CsCuUSe3 (Cmcm): theory against experiment

Volume. In the lab it is 29.22 Å³/atom (153 K, diffraction). Calculations give 27.92 Å³/atom with DFT-PBEsol, 26.74 Å³/atom with DFT (LDA), 28.93 Å³/atom with r2SCAN+rVV10 and 30.16 Å³/atom with SevenNet-l3i5 (machine-learned potential).